First-principles data

Within r2SCAN meta-GGA, V2WCrN2 (space group P4mm) (on the lattice of Nb2WCrN2) (remark: doubtful) is found to have an electronic density of states near the Fermi level (within about 0.2 eV) of 0.616 states/eV per atom.

GeSi2 (space group I-4m2, tetragonal) (biaxially strained by +0.5% in the (001) plane) was studied in DFT-LDA (remark: without LO-TO splitting), where its highest-frequency Γ mode without LO–TO splitting equals 478 cm⁻¹.

Cu2PbO2 (space group C2/c, monoclinic) (biaxially strained by -2.25% in the (010) plane) was studied in r2SCAN meta-GGA, where its volume equals 14.9 A^3/atom. Experimentally, unstrained Cu2PbO2 (C2/c) has a volume of 15.08 Å³/atom (diffraction).

Na3As-type trilithium phosphide was studied in DFT (PBEsol) (remark: doubtful), where its mean nearest-neighbour distance equals 2.476 Å.